DFT results

## CdTe, -2.4% biaxial strain in the (001) plane
SCAN results
average volume per atom: 33.9 Å^3/atom
expt.: unstrained CdTe (F-43m): volume = 34.01 Å³/atom (diffraction)

## ordered Hg0.5Zn0.5Cl2, two-dimensional crystal, +3% uniaxial strain in its plane, at right angles to a shortest lattice vector, other dimensions held
HSE06@PBE results
E_vac − E_CBM: 4.73 eV

## Sc6Y2CN (Fm-3m)
GGA-PBE results
E_form: -0.32 eV per atom

## RuO4 (C2/c), at 6 GPa
LDA results
me*: 1.66 mₑ

## Mn2Ge2Se2TeS (Pm)
r²SCAN results
remark: not the ground state
maximum site-projected spin moment: 4.502 μB

## Li4In2GaAs (R-3m)
AM05 results
density of states within about 0.2 eV of the Fermi energy: 0.288 states/eV per atom

## CdSnO3 (R32), -3% biaxial strain in the (11-20) plane
PBE0@PBE results
computed min. direct gap: 2.796 eV
expt.: unstrained CdSnO3 (Pnma): band gap = 3.0 eV (powder)

## ordered In0.25Ga0.75As0.5Sb0.5 (Cmm2)
GGA-PBE results
incompressibility: 48 GPa

## Mo9PtNiCu (P4mm), +0.8% biaxial strain in the (001) plane
GGA-PBEsol results
average volume per atom: 14.6 Å^3/atom

## Ba2TiSnO6 (P4/mmm), +2.4% uniaxial strain along [001], other dimensions held
SevenNet-0 (machine-learned potential) results
E_strain: 5.970 meV atom⁻¹
σ (uniaxial, tension positive): 5.507 GPa

## TaTiC2 (P4/mmm), +2.4% uniaxial strain along [100]
GGA-PBEsol results
unit cell dimension c: 4.345 Å
calculated density: 9.880 g/cm^3
avg. NN distance rNN: 2.173 Å
minimum first-shell distance around Ti: 2.173 Å
longest Ti bond length in the first coordination shell: 2.212 Å
average lateral strain: -0.517 %

## Pb2Si2CGe3 (Cmm2)
SevenNet-l3i5 (machine-learned potential) results
incompressibility: 57 GPa

## RbCuAlN2 (P-4m2)
HSEsol results
maximum site-projected spin moment: 0.538 μB

## rhombohedral GeTe
GW (G0W0 from PBE) results
computed VBM–CBM gap: 0.43 eV
expt.: optical gap = 0.8 eV (crystalline, approximate absorption edge, probably Burstein-shifted above the true gap)

## Suzuki-type Na6MnCl8, -3% uniaxial strain along [110]
MACE-MPA-0 (machine-learned potential) results
average volume per atom: 24.0 Å^3/atom
expt.: unstrained Na6MnCl8 (Fm-3m): volume = 23.59 Å³/atom (diffraction)

## beta-tridymite SiO2 (P63/mmc), -3% uniaxial strain along [1-100], other dimensions held
GGA-PBEsol results
avg. NN distance rNN: 1.591 Å
minimum first-shell distance around Si: 1.587 Å
longest Si bond length in the first coordination shell: 1.597 Å

## ordered SnS1.75Se0.25 (R3m), -0.75% uniaxial strain along [1-100]
PBE0@PBE results
computed min. direct gap: 2.454 eV

## MgZn5O6 (Cm), -2.4% biaxial strain in the (001) plane
rigid-ion Morse (force field) results
E_strain: 8.235 meV atom⁻¹
mean in-plane normal stress in the tension-positive convention: -4.895 GPa

## ordered HgSe0.25Te0.75 (P-43m), -3.6% uniaxial strain along [111], other dimensions held
PBE+D3 results
remark: doubtful: the gap is so narrow that the bands may be crossed or inverted
computed min. direct gap: 0.068 eV

## ZrTi2VSi4 (Pmm2)
GGA-PBE results
average volume per atom: 15.5 Å^3/atom

## AlCdInO4 (R3m)
r²SCAN results
harmonic mean of the directional hole effective masses: 2.746 mₑ

## GaAl4P5 (Imm2)
MACE-MPA-0+D3(BJ) (machine-learned potential) results
ΘD (elastic): 484.8 K

## TiCO4 (P6_3mc)
LDA results
me*: 2.68 mₑ

## Ta2TiNbV2C4 (Pm)
GGA-PBE results
E_form: -0.60 eV per atom

## ordered Mg0.5Cd0.5Se (P3m1)
PET-OMat-S (machine-learned potential) results
average volume per atom: 28.4 Å^3/atom

## TiSnS3Te (P3m1), +0.5% biaxial strain in the (0001) plane
PBE+D3(BJ) results
ε⊥ (normal to the (0001) plane): -0.312 %

## KPb2PCl2 (P-6m2), at 8 GPa
GGA-PBE results
remark: without LO-TO splitting
highest phonon wavenumber at q = 0 (without LO–TO splitting): 275 cm⁻¹

## GeSi2 (Imma), at 3 GPa
PBE0@PBE results
computed min. direct gap: 2.139 eV

## Sn2Ge2STe3 (Cm)
LDA results
harmonic mean of the directional hole effective masses: 0.124 mₑ

## ordered Sn0.375Si0.625 (P-43m)
MACE-MPA-0 (machine-learned potential) results
remark: without LO-TO splitting
highest phonon wavenumber at q = 0 (without LO–TO splitting): 365 cm⁻¹

## Zr3MoN4 (Cmmm)
r²SCAN results
computed VBM–CBM gap: 0.00 eV

## GaAl6P7 (Cm), -3% biaxial strain in the (010) plane, other dimensions held
r²SCAN results
avg. NN distance rNN: 2.315 Å
minimum first-shell distance around Ga: 2.314 Å
longest Ga bond length in the first coordination shell: 2.331 Å